Simulation summary

Compound	Space group	System	Method	Remark	Result	expt.
Cs2ZrPCl	No. 187	-	PET-OMat-S (machine-learned potential)	-	second-order elastic constant C44 5.46 GPa; isotropic Poisson ratio (VRH) 0.354; longitudinal acoustic velocity (polycrystalline average) 3.068 km s⁻¹; transverse elastic wave velocity in the polycrystal 1.457 km s⁻¹; Debye temperature ΘD from the average sound velocity 141.9 K	-
rhombohedral Bi	-	-	MACE-MPA-0 (machine-learned potential)	-	second-order elastic constant C44 7.26 GPa	C44 = 11.3 GPa (single crystal, 300 K)
Hf4ZrC5	R-3m	-	PET-OMAD-S (machine-learned potential)	-	second-order elastic constant C44 181.4 GPa; isotropic Poisson ratio (VRH) 0.216; longitudinal acoustic velocity (polycrystalline average) 6.102 km s⁻¹; transverse elastic wave velocity in the polycrystal 3.671 km s⁻¹; Debye temperature ΘD from the average sound velocity 523.0 K	-
Y2PTe2S	No. 164	-	SevenNet-0 (machine-learned potential)	doubtful: it relaxed to a cell whose proportions differ from the given one's by over 8%	second-order elastic constant C44 52.79 GPa; isotropic Poisson ratio (VRH) 0.310; longitudinal acoustic velocity (polycrystalline average) 4.668 km s⁻¹; transverse elastic wave velocity in the polycrystal 2.451 km s⁻¹; Debye temperature ΘD from the average sound velocity 276.9 K	-
LiCdF3	No. 221	-	LDA	-	second-order elastic constant C44 42.13 GPa; isotropic Poisson ratio (VRH) 0.308; longitudinal acoustic velocity (polycrystalline average) 5.538 km s⁻¹; transverse elastic wave velocity in the polycrystal 2.916 km s⁻¹; Debye temperature ΘD from the average sound velocity 460.9 K	-
Ga2AlP2N	No. 156	-	MACE-MPA-0 (machine-learned potential)	-	second-order elastic constant C44 45.13 GPa; isotropic Poisson ratio (VRH) 0.291; empirical Vickers hardness estimate 7.273 GPa; longitudinal acoustic velocity (polycrystalline average) 6.463 km s⁻¹; transverse elastic wave velocity in the polycrystal 3.511 km s⁻¹; Debye temperature ΘD from the average sound velocity 452.1 K	-
TaW2N3	No. 187	-	PET-OMat-S (machine-learned potential)	-	second-order elastic constant C44 106.9 GPa	-
Ga2InBi3	No. 164	-	PET-OMat-S (machine-learned potential)	-	second-order elastic constant C44 7.15 GPa	-
Cu4AlGa3O8	No. 164	-	SevenNet-l3i5 (machine-learned potential)	-	second-order elastic constant C44 30.73 GPa; isotropic Poisson ratio (VRH) 0.334; longitudinal acoustic velocity (polycrystalline average) 6.378 km s⁻¹; transverse elastic wave velocity in the polycrystal 3.185 km s⁻¹; Debye temperature ΘD from the average sound velocity 477.6 K	-
Hf2V2GeSi	P4mm	-	PET-OMat-S (machine-learned potential)	-	second-order elastic constant C44 96.32 GPa; isotropic Poisson ratio (VRH) 0.325	-
TaTe4	No. 124	-	PBE	-	second-order elastic constant C44 11.82 GPa	-
ZnTlInO4	No. 160	-	SevenNet-l3i5+D3(BJ) (machine-learned potential)	-	second-order elastic constant C44 38.81 GPa; isotropic Poisson ratio (VRH) 0.375; longitudinal acoustic velocity (polycrystalline average) 4.793 km s⁻¹; transverse elastic wave velocity in the polycrystal 2.140 km s⁻¹; Debye temperature ΘD from the average sound velocity 298.7 K	-
Ge3SiC	R3m	-	GFN1-xTB (tight binding)	-	second-order elastic constant C44 35.66 GPa; isotropic Poisson ratio (VRH) 0.361; empirical Vickers hardness estimate 3.952 GPa; longitudinal acoustic velocity (polycrystalline average) 5.218 km s⁻¹; transverse elastic wave velocity in the polycrystal 2.436 km s⁻¹; Debye temperature ΘD from the average sound velocity 303.8 K	-
CaF2-type PtAl2	-	-	PBE	-	second-order elastic constant C44 43.53 GPa; isotropic Poisson ratio (VRH) 0.366; longitudinal acoustic velocity (polycrystalline average) 4.791 km s⁻¹; transverse elastic wave velocity in the polycrystal 2.205 km s⁻¹; Debye temperature ΘD from the average sound velocity 284.6 K	-
In5B2Sb7	No. 160	-	MACE-MPA-0 (machine-learned potential)	-	second-order elastic constant C44 14.86 GPa	-
MoCu	R-3m	-	PBEsol	-	second-order elastic constant C44 72.83 GPa	-
PbCdSe2	No. 166	-	SevenNet-0 (machine-learned potential)	-	second-order elastic constant C44 24.79 GPa; isotropic Poisson ratio (VRH) 0.334; longitudinal acoustic velocity (polycrystalline average) 3.294 km s⁻¹; transverse elastic wave velocity in the polycrystal 1.645 km s⁻¹; Debye temperature ΘD from the average sound velocity 183.8 K	-
Au2CoSn	No. 187	-	PET-OMat-S (machine-learned potential)	not the ground state; doubtful: it relaxed to a cell whose proportions differ from the given one's by over 8%	second-order elastic constant C44 36.69 GPa; isotropic Poisson ratio (VRH) 0.428	-
Hf2P	No. 189	-	SevenNet-0 (machine-learned potential)	-	second-order elastic constant C44 67.04 GPa; isotropic Poisson ratio (VRH) 0.339; longitudinal acoustic velocity (polycrystalline average) 4.250 km s⁻¹; transverse elastic wave velocity in the polycrystal 2.098 km s⁻¹; Debye temperature ΘD from the average sound velocity 267.4 K	-
InGa2SbAs2	No. 156	-	MACE-MPA-0 (machine-learned potential)	-	second-order elastic constant C44 21.32 GPa	-
CoPtAl2	No. 123	-	PET-OMat-S (machine-learned potential)	-	second-order elastic constant C44 99.53 GPa; isotropic Poisson ratio (VRH) 0.381	-
Na2ZrMoO6	No. 146	-	PET-MAD-S 1.6+D3(BJ) (machine-learned potential)	-	second-order elastic constant C44 50.90 GPa	-
LaN	Fm-3m	on the lattice of InN	PBE	-	second-order elastic constant C44 17.23 GPa; isotropic Poisson ratio (VRH) 0.420	-
PbSi3Ge4	No. 156	-	PET-MAD-S 1.6 (machine-learned potential)	-	second-order elastic constant C44 29.07 GPa	-
fluorite-type NiSi2	-	-	PBE	-	second-order elastic constant C44 68.71 GPa	-
Ga3P2Sb	No. 156	on the lattice of In3P2Sb	PBEsol	-	second-order elastic constant C44 27.07 GPa; isotropic Poisson ratio (VRH) 0.024; longitudinal acoustic velocity (polycrystalline average) 3.801 km s⁻¹; transverse elastic wave velocity in the polycrystal 2.655 km s⁻¹; Debye temperature ΘD from the average sound velocity 281.7 K	-
In2PAs	No. 115	-	SevenNet-0 (machine-learned potential)	-	second-order elastic constant C44 24.59 GPa; isotropic Poisson ratio (VRH) 0.308; empirical Vickers hardness estimate 3.336 GPa; longitudinal acoustic velocity (polycrystalline average) 3.983 km s⁻¹; transverse elastic wave velocity in the polycrystal 2.098 km s⁻¹; Debye temperature ΘD from the average sound velocity 230.7 K	-
AgAlTe2	No. 160	-	MACE-MPA-0 (machine-learned potential)	-	second-order elastic constant C44 7.76 GPa; isotropic Poisson ratio (VRH) 0.387; longitudinal acoustic velocity (polycrystalline average) 3.040 km s⁻¹; transverse elastic wave velocity in the polycrystal 1.306 km s⁻¹; Debye temperature ΘD from the average sound velocity 138.4 K	-
α-Al	-	-	TPSS	-	second-order elastic constant C44 39.16 GPa; isotropic Poisson ratio (VRH) 0.324; longitudinal acoustic velocity (polycrystalline average) 6.920 km s⁻¹; transverse elastic wave velocity in the polycrystal 3.529 km s⁻¹; Debye temperature ΘD from the average sound velocity 466.0 K	C44 = 29 GPa (fcc, single crystal), Poisson's ratio = 0.34, longitudinal speed of sound = 6374 m/s (isotropic, derived from tabulated elastic moduli), transverse speed of sound = 3040 m/s (298 K, rolled), Debye temperature = 428 K (low-temperature value)
ZrHfCN	No. 123	-	SevenNet-l3i5 (machine-learned potential)	-	second-order elastic constant C44 129.6 GPa; isotropic Poisson ratio (VRH) 0.258; longitudinal acoustic velocity (polycrystalline average) 6.774 km s⁻¹; transverse elastic wave velocity in the polycrystal 3.872 km s⁻¹; Debye temperature ΘD from the average sound velocity 553.0 K	-
Mn5Fe3	No. 139	-	MACE-MPA-0 (machine-learned potential)	-	second-order elastic constant C44 141.1 GPa; isotropic Poisson ratio (VRH) 0.254; longitudinal acoustic velocity (polycrystalline average) 5.692 km s⁻¹; transverse elastic wave velocity in the polycrystal 3.270 km s⁻¹; Debye temperature ΘD from the average sound velocity 489.5 K	-
La2FeAlO6	No. 123	-	CHGNet 0.3.0 (machine-learned potential)	-	second-order elastic constant C44 81.08 GPa; isotropic Poisson ratio (VRH) 0.299; longitudinal acoustic velocity (polycrystalline average) 6.556 km s⁻¹; transverse elastic wave velocity in the polycrystal 3.510 km s⁻¹; Debye temperature ΘD from the average sound velocity 514.5 K	-